{"compound": "ordered Mo0.5W0.5Fe4", "space_group": "Cmmm", "method": "EAM (force field)", "volume per atom [Å^3/atom]": 12.4}
{"compound": "SiO2 (silica)", "space_group": "Ama2", "method": "hybrid DFT (HSE06)", "volume per atom [Å^3/atom]": 15.5, "measured": "SiO2 (P3221): volume 12.56 Å³/atom (diffraction)"}
{"compound": "BiNbO4 (bismuth niobate)", "space_group": "Cmc21", "system": "+1.5% uniaxial strain along [010]", "method": "DFT (r2SCAN)", "volume per atom [Å^3/atom]": 14.1, "measured": "unstrained BiNbO4 (P-1): volume 13.55 Å³/atom (diffraction)"}
{"compound": "MnScLi2Se4", "space_group": "P2/m", "method": "DFT (PBEsol)", "volume per atom [Å^3/atom]": 18.9}
{"compound": "Cd2Sn2As2BiSb", "space_group": "C2", "system": "at 0.5 GPa", "method": "DFT (LDA)", "volume per atom [Å^3/atom]": 30.8}
{"compound": "Ti4N3", "space_group": "Cmmm", "method": "PET-OMAD-S (machine-learned potential)", "volume per atom [Å^3/atom]": 10.5}
{"compound": "TaNbMoP3", "space_group": "R3", "method": "DFT (PBEsol)", "volume per atom [Å^3/atom]": 15.0}
{"compound": "B3AlAsSb3", "space_group": "P3m1", "method": "r2SCAN+SOC", "volume per atom [Å^3/atom]": 19.4}
{"compound": "Mg4CdTe5", "space_group": "R3m", "method": "PBEsol+D4", "volume per atom [Å^3/atom]": 32.8}
{"compound": "SrLiNaSiO4", "space_group": "I-4", "system": "-2% biaxial strain in the (001) plane", "method": "CHGNet 0.3.0+D3(BJ) (machine-learned potential)", "volume per atom [Å^3/atom]": 11.8}
{"compound": "Au2CsPSe4", "space_group": "I222", "system": "at 1.5 GPa", "method": "DFT (r2SCAN)", "volume per atom [Å^3/atom]": 29.0}
{"compound": "Al2GaP2Sb", "space_group": "I-4m2", "system": "+2% biaxial strain in the (001) plane", "method": "DFT (r2SCAN)", "volume per atom [Å^3/atom]": 23.6}
{"compound": "Ga3PSb2", "space_group": "P3m1", "method": "DFT (PBEsol)", "volume per atom [Å^3/atom]": 25.6}
{"compound": "ZrTi3Si4", "space_group": "Cm", "system": "-1% uniaxial strain along [100]", "method": "hybrid DFT (HSE06)", "volume per atom [Å^3/atom]": 15.3}
{"compound": "Al2GaIn3Sb6", "space_group": "Cm", "method": "DFT (r2SCAN)", "volume per atom [Å^3/atom]": 32.1}
{"compound": "ordered In0.25Ga0.5Al0.25As", "space_group": "Cm", "method": "PET-OMAD-S (machine-learned potential)", "volume per atom [Å^3/atom]": 24.1}
{"compound": "AlFe2", "space_group": "I4/mcm", "method": "SOGGA", "volume per atom [Å^3/atom]": 12.3}
{"compound": "Ni3La2Ge", "space_group": "R-3m", "method": "PET-OMat-S (machine-learned potential)", "volume per atom [Å^3/atom]": 17.6}
{"compound": "monoclinic gallium oxide", "system": "at 15 GPa", "method": "GFN1-xTB (tight binding)", "volume per atom [Å^3/atom]": 10.1, "measured": "Ga2O3 (C2/m) at ambient pressure: volume 10.44 Å³/atom (273 K, diffraction)"}
{"compound": "SnCdZnMgSe4", "space_group": "I-4", "method": "Hartree-Fock", "volume per atom [Å^3/atom]": 31.2}
{"compound": "MgCsRbBrCl3", "space_group": "I4mm", "system": "+1% biaxial strain in the (001) plane", "method": "SCAN+rVV10", "volume per atom [Å^3/atom]": 30.8}
{"compound": "HfLu2O5", "space_group": "C2/c", "method": "SevenNet-l3i5 (machine-learned potential)", "volume per atom [Å^3/atom]": 13.7}
{"compound": "Zn3AuPd2", "space_group": "P4/mmm", "system": "+1.5% biaxial strain in the (001) plane", "method": "PET-OMAD-S (machine-learned potential)", "volume per atom [Å^3/atom]": 14.3}
{"compound": "Ni2PdVGe2", "space_group": "P4mm", "system": "at 10 GPa", "method": "DFT (PBEsol)", "volume per atom [Å^3/atom]": 12.5}